Computed values

compound, space group, case, theory, result, expt.
SrInAlTeSe3, "Aem2, No. 39", -, r2SCAN, lattice constant a 6.700 Å; lattice constant b 11.29 Å; lattice constant c 11.38 Å; density 4.581 g/cm³; mean distance to the nearest neighbour 2.598 Å, -
Zr6AuAg, "Pm-3, No. 200", -, EAM (force field), volume 22.6 Å³ per atom, -
BaSrPdAg, "Amm2, No. 38", -, PET-OMat-S (machine-learned potential), bulk modulus 27 GPa, -
Ba2SH2, I4/mmm, -, B1WC, volume 21.8 Å³ per atom, -
Cd4SeO3, "P-43m, No. 215", -, PBEsol, calculated band gap 0.00 eV, -
ScInW2N6, "Pm, No. 6", (100) in-plane biaxial strain of -1%, r2SCAN, "energy relative to the unstrained cell 1.983 meV/atom; mean in-plane stress, positive in tension -2.244 GPa", -
ScCuO2, "P-421m, No. 113", -, HSE06, formation energy -2.28 eV per atom, -
HfTaGaC, "P-3m1, No. 164", -, PBEsol, bulk modulus 177 GPa, -
AcSCl, "F-43m, No. 216", (111) in-plane biaxial strain of -0.5%, BEEF-vdW, volume 29.7 Å³ per atom, -
platinous sulfide, "P42/m, No. 84", uniaxially strained by -1.5% along [110], PBEsol, calculated band gap 0.22 eV, "PtS (tetragonal, B17, P42/mmc): band gap 0.64 eV (polycrystal, thermal gap, p-type)"
L12 MnNi3, Pm-3m, -2% uniaxial strain along [110], r2SCAN, volume 11.1 Å³ per atom, unstrained MnNi3 (Pm-3m): volume 11.60 Å³/atom (diffraction)
VMn2Ga, "I4/mmm, No. 139", -, SevenNet-0 (machine-learned potential), volume 12.3 Å³ per atom, VMn2Ga (Fm-3m): volume 14.15 Å³/atom (diffraction)